Simulation summary

## cubic SnTiO3 (Pm-3m)
r2SCAN+rVV10 results
remark: doubtful
m$_{e}$*: 0.69 m₀

## Ni$_{5}$Cu$_{3}$Al$_{4}$ (P3m1)
PBEsol results
cell volume per atom: 11.6 Å³ per atom

## WMoO6 (Pmm2), +1% biaxial strain in the (010) plane
PBE results
calculated minimum direct band gap: 0.760 eV

## tetragonal lithium indium oxide, -1% uniaxial strain parallel to [001]
PBE results
remark: without LO-TO splitting
highest optical phonon frequency at Γ: 520 1/cm

## Ca$_{2}$VN$_{3}$ (C2/c), (001)-plane biaxial strain: +0.75%
PBEsol results
maximum first-shell V–neighbour separation r$_{max}$: 1.861 Å
ε$_{⊥}$ (normal to the (001) plane): -0.444 %

## NbN (niobium nitride) (P6$_{3}$mc)
PBE results
density: 6.752 g/cm3
mean nearest-neighbour distance: 1.979 Å
unit-cell parameter a: 3.183 Å
c-axis lattice parameter: 5.995 Å
minimum distance from Nb to any other atom: 1.979 Å
experiment: NbN (fcc, Fm-3m): density = 8.47 g/cm³

## GaAlO$_{3}$ (Cm), -3% biaxial strain in (001), no Poisson relaxation
PBE results
hole effective mass (harmonic mean over directions): 2.671 m₀
E$_{strain}$: 24.74 meV/atom
mean biaxial stress (tension positive): -12.94 GPa

## ordered Ta$_{0.5}$Nb$_{0.5}$C (Imm2)
PET-OMAD-S (machine-learned potential) results
compression modulus: 264 GPa

## RhCd2 (P4/mmm), -0.8% biaxial strain in the (001) plane
MACE-MPA-0 (machine-learned potential) results
E$_{strain}$: 0.830 meV/atom
mean biaxial stress (tension positive): -0.771 GPa

## RuCo6Ni (Pm), -2.25% uniaxial strain along [001], other dimensions held
PBEsol results
net spin moment: 1.18 μ_B/atom

## ordered Ga$_{0.5}$Al$_{0.5}$P (P3m1), -1% uniaxial strain parallel to [11$\bar{2}$0]
r2SCAN results
low-frequency dielectric constant: 10.4

## rock-salt vanadium nitride (Fm$\bar{3}$m)
PBEsol results
cell volume per atom: 8.5 Å³ per atom
experiment: volume = 8.82 Å³/atom (293 K, diffraction)

## ZrSSe, sheet
HSE03 results
electron affinity (EA): 5.01 eV

## VSiO4 (I41md)
r2SCAN results
m$_{e}$*: 2.16 m₀

## ZrTi$_{3}$Si$_{2}$Ge$_{2}$ (Pm), +1.6% biaxial strain in (010), no Poisson relaxation
PBE results
density of states within about 0.2 eV of the Fermi energy: 0.465 states/eV per atom
E$_{strain}$: 7.589 meV/atom
mean biaxial stress (tension positive): 4.579 GPa

## InScN2 (P-4m2)
PBEsol results
lowest optical-branch frequency at the BZ center (negative for an imaginary mode): 159.6 1/cm
average high-frequency dielectric constant: 6.869